Calculated properties

ScTaN2 (P63/mmc); DFT-PBEsol; heat of formation -1.87 eV/atom
ordered ZnS0.5Se0.5 (No. 156), ε_[0001] = -1%, uniaxial; Stillinger-Weber (force field); energy relative to the unstrained structure 0.604 meV atom⁻¹; axial stress under uniaxial loading (tensile positive) -0.926 GPa
V2GeO4F2 (No. 62); DFT-PBEsol; volume 11.2 Å³ per atom; vs lab value: volume 11.33 Å³/atom (diffraction)
HfSnSe4 (No. 65), fixed TiSnSe4 cell; DFT (LDA); density of electronic states g(E) within roughly 0.2 eV on either side of the Fermi level 0.197 states/eV per atom
trigonal Se (No. 154); DFT (LDA); volume 23.1 Å³ per atom; vs lab value: volume 26.10 Å³/atom (diffraction)
SnGe2N4 (No. 74); DFT (LDA) (remark: doubtful: it includes the strain energy of another functional's geometry); heat of formation -0.19 eV/atom
W2MoVS8 (No. 25), ε_biax = +1.5% in the (010) plane, all other strains zero; DFT (LDA); density of electronic states g(E) within roughly 0.4 eV on either side of the Fermi level 0.235 states/eV per atom; energy relative to the unstrained structure 7.075 meV atom⁻¹; average of the two in-plane principal stresses (tension taken as positive) 4.348 GPa
In3GaS4, sheet; DFT-r2SCAN (remark: doubtful); VBM depth below vacuum 6.70 eV